DFT results

Within PBEsol, SrLaPt2Zn2 (P-3m1, no. 164) is found to have a cell volume per atom of 22.3 Å³/atom. Within PBEsol, La2MnCoSi6 (Amm2) (-2.25% biaxial strain in the (001) plane, other dimensions held) is found to have a density of states N(E) averaged over approximately EF ± 0.2 eV of 0.416 states/eV per atom, an energy difference ΔE with respect to the unstrained lattice of 15.37 meV per atom and a mean in-plane stress (negative in compression) of -6.891 GPa. Within PET-MAD-S 1.6 (machine-learned potential), YRh2NiB (P4/mmm, no. 123) (uniaxial [100] strain of -1%) is found to have an energy difference ΔE with respect to the unstrained lattice of 1.032 meV per atom and a uniaxial tensile stress (negative in compression) of -2.438 GPa. Within r2SCAN+D3(BJ), bromellite (BeO) (uniaxial [1-100] strain of +2%) is found to have a cell volume per atom of 6.9 Å³/atom. In the lab, unstrained BeO (P63mc) shows a volume of 6.90 Å³/atom (diffraction). Within PBEsol, GeNbSi2C3Sn (Cm) is found to have a density of states N(E) averaged over approximately EF ± 0.2 eV of 0.412 states/eV per atom, a Hill shear modulus of 47.30 GPa, a polycrystalline Young's modulus (Hill) of 127.1 GPa, a Hill-averaged Poisson ratio of 0.344, a polycrystalline longitudinal sound velocity of 6.195 km/s and a polycrystalline transverse sound velocity of 3.025 km/s. Within PBEsol, Cs2Li4LaAcAs4 (C2/m, no. 12) is found to have a cell volume per atom of 27.1 Å³/atom. Within PET-MAD-S 1.6 (machine-learned potential), CaInBi2 (C2/m) is found to have an ω_max(Γ) of the simulation cell of 153.4 1/cm. Li2SnI6 (R-3, no. 148) was studied in r2SCAN+D3(BJ) (remark: doubtful), where its hole effective mass (harmonic mean over directions) equals 0.628 mₑ. CsTaOBr3Cl (P1) was studied in PBEsol (remark: doubtful), where its hole effective mass (harmonic mean over directions) equals 1.597 mₑ. Al4NP2Sb (P-4m2) (-1.6% biaxial strain in the (110) plane) was studied in HSE06 (remark: without LO-TO splitting), where its highest Γ-point phonon frequency equals 507 1/cm. Within PET-MAD-S 1.6 (machine-learned potential), K2CaMgF6 (Fm-3m, no. 225) is found to have an enthalpy of formation of -3.66 eV atom⁻¹. FeRu3Ga12 (Amm2, no. 38) (biaxial ε∥ = +3.6%, (001) plane) was studied in HSE06, where its cell volume per atom equals 17.9 Å³/atom. Within r2SCAN, Ga2Al2Bi3Sb (C2) is found to have a mean nearest-neighbour (NN) distance of bismuth for a coordination number of 4 of 2.749 Å and a mean nearest-neighbour (NN) distance of antimony for a coordination number of 4 of 2.682 Å. GeH (R-3m) was studied in rev-vdW-DF2, where its cell volume per atom equals 17.1 Å³/atom. Within N12, Si6CGe5 (C2) (remark: doubtful: it includes the strain energy of another functional's geometry) is found to have an enthalpy of formation of 0.13 eV atom⁻¹. Within PBEsol, Zn6SSe2Te3 (Pm, no. 6) (remark: doubtful) is found to have a mean high-frequency relative permittivity of 8.238 and a long-wavelength refractive index n∞ averaged over polarisation directions of 2.870. Within r2SCAN, In2Ga2BAs5 (I-4m2, no. 119) (uniaxial [110] strain of +1.5%) (remark: without LO-TO splitting) is found to have a highest Γ-point phonon frequency of 539 1/cm. BeZnGe2As4 (I-4, no. 82) was studied in PET-OMat-S (machine-learned potential), where its K0 equals 63 GPa. Within mBEEF, BaCaZnBiAs (Cmc21, no. 36) is found to have a computed band gap of 0.21 eV. Within TM, RbKNa2Se2 (P4mm, no. 99) is found to have an enthalpy of formation of -1.15 eV atom⁻¹. Sr5S4Te (I4/m, no. 87) was studied in r2SCAN, where its hole effective mass (harmonic mean over directions) equals 0.552 mₑ and its ω_max(Γ) of the simulation cell equals 235.6 1/cm. CsScCdI6 (P312, no. 149) was studied in GAM (remark: doubtful), where its hole effective mass (harmonic mean over directions) equals 1.459 mₑ. Within PBEsol, Pd2Au2Zn (I4/mmm, no. 139) is found to have a density of states N(E) averaged over approximately EF ± 0.2 eV of 0.265 states/eV per atom, a Hill shear modulus of 47.69 GPa, a polycrystalline Young's modulus (Hill) of 131.3 GPa, an elastic constant C11 of 225.8 GPa, an elastic constant C12 of 135.9 GPa and an elastic constant C13 of 166.3 GPa. Within PBEsol, scheelite-type CaWO4 (uniaxial [001] strain of +2%) (remark: without LO-TO splitting) is found to have a highest Γ-point phonon frequency of 906 1/cm. Measurements on unstrained CaWO4 (I41/a) find a highest zone-centre phonon of 910 cm⁻¹ (spontaneous Raman).